{"compound": "NiCuC4N4", "space_group": "Cmcm", "method": "PET-OMat-S+D3(BJ) (machine-learned potential)", "volume per atom [Å^3/atom]": 14.8}
{"compound": "CaIn2Te4", "space_group": "I4/m", "method": "PBEsol", "calculated band gap [eV]": 0.83}
{"compound": "Co₈Al₃C", "space_group": "P422, no. 89", "method": "PBEsol+SOC", "N(E) within ~0.4 eV of EF [states/eV per atom]": 1.180, "maximum site-projected spin moment [Bohr magnetons]": 1.081, "largest single-atom μ_orb (magnitude) [Bohr magnetons]": 0.051}
{"compound": "CsMgSb", "space_group": "P4/nmm, no. 129", "method": "PBEsol", "remark": "without LO-TO splitting", "highest Γ-point phonon frequency [cm^-1]": 253}
{"compound": "KNaTiF₆", "space_group": "P312, no. 149", "system": "+1% biaxial strain in the (10-10) plane", "method": "GW (G0W0@r2SCAN)", "calculated direct band gap [eV]": 9.938}
{"compound": "NiPdIn4", "space_group": "P4/mmm", "method": "SevenNet-0 (machine-learned potential)", "volume per atom [Å^3/atom]": 21.2}
{"compound": "Cs3Rb2AgSb2", "space_group": "R-3m", "method": "r2SCAN", "direction-averaged hole mass mh (harmonic mean) [m₀]": 1.115}
{"compound": "Ag2O", "space_group": "P42/mnm", "lab value": "Ag2O (Pn-3m): volume 17.98 Å³/atom (diffraction)", "method": "MACE-MPA-0 (machine-learned potential)", "volume per atom [Å^3/atom]": 16.7}